rock-salt FK(110) surface, 5.6 Å film by DFT-PBEsol → surface energy 0.4 J/m2
AsBiGaIn(11-20) surface (R3m, no. 160), 13.2 Å film by DFT-r2SCAN → valence band maximum below the vacuum level 4.6 eV
RhRu(001) surface (C2/m, no. 12), 12.3 Å film by DFT-r2SCAN → density of electronic states g(E) within roughly 0.2 eV on either side of the Fermi level 1.310 states/eV per atom
Bi2S6SbY (Cm, no. 8) by PBE+D3(BJ) → cell parameter a 18.25 Å, lattice constant b 3.949 Å, lattice constant c 6.954 Å, density 5.477 g/cc, average nearest-neighbor distance 2.673 Å, ∠(a, c) of the conventional cell 96.68 degrees
B6Y (Pm-3m, no. 221), Hf incorporated on the Y sublattice, 1 in 8 by DFT-PBEsol → ΔE_sub 3.6 eV
hexagonal CdTe(10-10) surface, 16.2 Å film by HSE06@PBE → calculated band-gap energy 1.7 eV; vs lab value: CdTe (P63mc): band gap = 1.47 eV (film, UV-Vis absorption)
Ge8S2Se3Te3 (Pm, no. 6), neutral Te interstitial, 32-atom cell, from the pure elements by PET-OMAD-S (machine-learned potential) (remark: doubtful: it includes the strain energy of another functional's geometry) → formation energy 1.0 eV
Pt2Mo-type Ni2V by DFT-PBE → cell parameter a 2.537 Å, lattice constant b 3.564 Å, lattice constant c 7.621 Å, density 8.113 g/cc, average nearest-neighbor distance 2.525 Å, shortest interatomic contact 2.522 Å; vs lab value: a = 2.559, b = 3.549, c = 7.641 Å (diffraction, on the paper's own axes)
IrAsI (P3m1), sheet, 3 layers by optB88-vdW → density of electronic states g(E) within roughly 0.2 eV on either side of the Fermi level 0.685 states/eV per atom
GeSi4Sn(010) surface (Imm2, no. 44), 6.1 Å film, hydrogen-capped by PET-OMat-S (machine-learned potential) → surface energy γ relative to the bulk crystal and gas-phase H2 0.119 J/m2
ScGaN2 (R-3m), (10-10) surface, 5.4 Å film by DFT-PBE → conduction band minimum below the vacuum level 2.6 eV
AsLaRh (I41md, no. 109) by DFT-r2SCAN → cell parameter a 4.199 Å, lattice constant c 14.98 Å; vs lab value: a = 4.187, c = 14.95 Å (diffraction)
N2SiZn(11-20) surface (R-3m, no. 166), 8.5 Å film by DFT-PBE → conduction band minimum below the vacuum level 4.1 eV
O8Sn3Ti (P3m1, no. 156) by rigid-ion Morse (force field) → cell volume per atom 27 Å³ per atom
Se2Ta (P63/mmc, no. 194) by DFT (LDA) → density of electronic states g(E) within roughly 0.2 eV on either side of the Fermi level 0.835 states/eV per atom
AsF5 (I4/m, no. 87) by DFT-HSE06 → calculated band-gap energy 6.2 eV
NaO6ScSi2 pyroxene(001) surface, 5.1 Å film by DFT-PBEsol → surface energy 1.3 J/m2
WVS3Se (P3m1) by DFT-PBEsol → density of electronic states g(E) within roughly 0.4 eV on either side of the Fermi level 0.282 states/eV per atom, near-E_F spin polarization -15.41 %, maximum site-projected spin moment 0.650 μB
Al4AsP2Sb (R3m, no. 160), neutral As-on-Al antisite (next to 4 P), 32-atom cell, from the pure elements by DFT-r2SCAN → formation energy 2.7 eV
CdCl2 (R-3m, no. 166), isolated sheet, 5 layers by DFT (LDA) → conduction band minimum below the vacuum level 4.9 eV
AlInNSb (P3m1, no. 156) by DFT-PBE → density of electronic states g(E) within roughly 0.2 eV on either side of the Fermi level 0.231 states/eV per atom
Bi4GeSnTe8 (C2/m, no. 12), isolated sheet, 1 layer by GLLB-SC → m_e* 0.12 m_0
orthorhombic NiGe (Pnma), (010) surface, 8.7 Å film by DFT-PBE → surface energy 1.4 J/m2
CaN2(100) surface (I4/mmm, no. 139), 9.0 Å film by PBE+D3 → density of electronic states g(E) within roughly 0.2 eV on either side of the Fermi level 0.586 states/eV per atom